Computed values

Crystal  Space group  System  experimental value  Method  Remark  Result
strontium zirconium oxide  Pnma, no. 62  (100) surface, 8.7 Å slab  -  WC  -  computed E$_{g}$^dir 3.530 eV
ordered Ta$_{0.25}$Nb$_{0.75}$C  Pm$\bar{3}$m, no. 221  -  -  DFT (PBE)  -  ΔH$_{f}$ -0.62 eV atom⁻¹
tin ditelluride  Pa$\bar{3}$, no. 205  substitutional bromine on the tellurium site (Br$_{Te}$), 1/16 substitution  -  DFT (LDA)  -  density of electronic states g(E) within roughly 0.4 eV on either side of the Fermi level 0.293 states/eV per atom
Ti$_{2}$Pd$_{3}$  Cmcm, no. 63  -  volume = 15.33 Å³/atom (diffraction)  MACE-MPA-0 (machine-learned potential)  -  volume per atom 15.9 Å^3/atom
In8Se7S  Pm  -  -  PET-OMAD-S+D3(BJ) (machine-learned potential)  -  shear modulus (VRH average) 15.76 GPa; aggregate Young's modulus Y (VRH) 41.12 GPa; Poisson's ratio (Voigt–Reuss–Hill average) 0.304
Pb5SSe2Te2  R3m  (010) surface, 4.4 Å film  -  DFT (LDA)  -  computed bandgap energy 1.30 eV
zinc blende hafnium monocarbide  -  (110) surface, 3.5 Å slab  HfC (phase not stated): mean surface energy = 1.825 J/m² (1773 K, multiphase equilibrium)  DFT (PBE)  doubtful: it includes the strain energy of another functional's geometry  surface energy γ 1.94 J/m2
ordered Ba$_{0.5}$Sr$_{0.5}$FCl  Imma, no. 74  -  -  DFT (PBE)  -  static dielectric constant 11.9
AgInS2  Pna21  (110) surface, 10.6 Å film  -  DFT (r2SCAN)  -  average nearest-neighbour interatomic distance 2.426 Å; extent of the slab's atomic coordinates along the surface normal 10.91 Å; shortest nearest-neighbor distance 2.337 Å
HgZnSeTe  P3m1  (11-20) surface, 4.3 Å film  -  PBE+D3  doubtful: it includes the strain energy of another functional's geometry  surface energy γ 0.35 J/m2
ordered In$_{0.2}$Ga$_{0.4}$Al$_{0.4}$As  Imm2, no. 44  -  -  RPBE  -  hole conductivity effective mass (directional harmonic mean) 0.177 m0
VSi2  P3112  As substituting for Si, 1 in 18  -  DFT (r2SCAN)  -  cell parameter a 4.544 Å; c-axis length 6.339 Å; average bond length at the dopant site (10 nearest neighbors) 2.595 Å; volumetric strain based on volume per atom 0.821 %
Al$_{3}$P$_{2}$As  Imm2, no. 44  -  -  DFT (PBEsol)  -  cell parameter a 3.917 Å; lattice constant b 11.75 Å; c-axis length 5.539 Å
V3Al  Pm-3n  Cd substituting for Al, 1 in 8  -  DFT (PBEsol)  -  density of electronic states g(E) within roughly 0.4 eV on either side of the Fermi level 1.425 states/eV per atom; largest local spin magnetic moment μ$_{spin}$ 0.000 Bohr magnetons
Pb2TeS  R-3m  (11-20) surface, 6.7 Å film  -  DFT (LDA)  doubtful: it includes the strain energy of another functional's geometry  surface energy γ 0.64 J/m2
ordered CdS$_{0.6}$Se$_{0.2}$Te$_{0.2}$  Cm, no. 8  -  -  optB88-vdW  -  computed occupied-unoccupied gap 0.000 eV